Simulation summary

orthorhombic CaO₄Rh₂ (#62), (001) face | r2SCAN+rVV10 | E_surf: 1.93 J m-2
cubic Cd₃MgO₄ (#215) | HSE06 with spin-orbit coupling where it matters, over all directions | me*: 0.25 m0
monoclinic Mg₂N₃Nb (#15), (20-1) face | r2SCAN+rVV10 | E_surf: 1.17 J m-2
NTi, isolated Cd solute atom | r²SCAN | enthalpy of solution of Cd substituting for Ti: 3.17 eV | solution energy of Cd on the Ti site at saturation: 3.17 eV | Cd_Ti defect relaxation volume ΔV_rel: 6.8 Å3 | Eb(Cd_Ti–vacancy): 0.05 eV
monoclinic Cu₅O₁₈Te₃Zn₄ (#15) | r²SCAN | enthalpy of formation: -1.11 eV/atom
tetragonal MgSi₂Ti₂ (#127) | r²SCAN | density ρ: 3.71 g/cm³ | cohesive energy: 4.59 eV/atom | density of states at the Fermi energy: 0.763 per eV per atom
Mg4AuIn2 (I4/mmm) | r2SCAN+rVV10 | atomic volume: 21.9 Å³/atom
Sc3GaO6 (Ia-3) | r²SCAN | density ρ: 4.38 g/cm³ | cohesive energy: 6.57 eV/atom
cubic AgPr₄Ru (#216) | r2SCAN+rVV10 | rigidity modulus: 16 GPa | modulus of elasticity: 43 GPa
monoclinic FeO₆SrTe (#5), (001) face | HSE06, as a correction to r2SCAN+rVV10 (remark: about 2.2 eV more on a face of like energy; a learned potential puts a cut that couldn't be used 0.18 J/m² lower) | HSE06 ionization potential: 4.76 eV | hybrid-functional (HSE06) electron affinity at the most stable facet: 2.71 eV
triclinic AgPRb₂S₄ (#2) | HSE06 | calculated Eg (direct): 3.49 eV | calculated electronic band gap Eg with SOC included: 3.42 eV; vs measured: band gap = 2.6 eV (298 K, diffuse reflectance)
monoclinic KPrSe₄Si (#4) | r²SCAN (remark: 4f moments left out) | magnetic moment per atom: 0.00 μ_B/atom